Simulation summary

Experimentally, Mo1 S1 Se1 (Janus 1H monolayer, P3m1) has an optical gap of 1.75 eV (monolayer, 77 K, photoluminescence).
Q: What does rev-vdW-DF2 give for a neutral S interstitial (Sᵢ) in hexagonal Mo1 S1 Se1 (space group No. 187) (24-atom host supercell)?
A: The calculated widest gap near the Fermi level is 0.367 eV and the calculated gap between filled and empty levels is 0.367 eV.

Task: estimate the PBEsol result for a (001)-oriented tetragonal Au4 Ti1 surface (space group No. 87) (7.9 Å thick).
Answer: work function 4.64 eV

Task: estimate the PBEsol result for monoclinic Ge2 Pd1 Pt3 Si2 (space group No. 6).
Answer: density 11.99 g/cm³, mean distance to the nearest neighbour 2.453 Å, lattice constant a 5.702 Å, lattice constant b 3.599 Å, lattice constant c 6.027 Å and β of the conventional cell 90.07 °

Q: What does LDA give for In3Al3P3Sb2As (space group Pmm2) (remark: doubtful: it includes the strain energy of another functional's geometry)?
A: The energy of mixing from InAlPAs and InAlPSb in the Pmm2 structure is 11.47 meV/atom.

Q: What does PW91 give for the (0001) surface of CoIr2 (space group P-3m1) (6.4 Å film)?
A: The density of states within about 0.2 eV of the Fermi level is 1.570 states/eV per atom, the spin polarisation near the Fermi level is 18.55 % and the largest spin moment on one atom is 1.854 μB.

Task: estimate the PBE result for orthorhombic Ir1 O4 Rh1 (space group No. 65).
Answer: lattice constant a 6.388 Å, lattice constant b 6.445 Å and lattice constant c 3.152 Å

Task: estimate the PBEsol result for trigonal Al1 As1 Ga2 P2 (space group No. 156).
Answer: lattice constant a 3.902 Å and lattice constant c 9.566 Å

Q: What does SevenNet-l3i5+D3(BJ) (machine-learned potential) give for rhombohedral Al4 As1 In4 P3 Sb4 (space group No. 160)?
A: The energy of formation is -0.18 eV per atom.

Q: What does PBEsol give for a Ge-on-N substitution (Ge(N)) (next to 3 Al and 1 Ga) in monoclinic Al1 Ga1 N1 P1 (space group No. 6) (sublattice concentration 1/8)?
A: The substitution energy is 2.12 eV.

Q: What does PET-OMat-S (machine-learned potential) give for a Nb-on-Ti substitution (Nb(Ti)) in rutile titanium(IV) oxide (sublattice concentration 1/8)?
A: The substitution energy is 1.50 eV.

Task: estimate the r2SCAN result for a (112̄0)-oriented trigonal Al1 As2 Ga2 Sb1 surface (space group No. 156) (8.2 Å thick).
Answer: ionization potential 5.14 eV

Q: What does PBEsol give for Sn substituting for Ge in diamond-cubic Ge (space group Fd-3m) (1 in 32)?
A: The density of states within about 0.4 eV of the Fermi level is 0.041 states/eV per atom.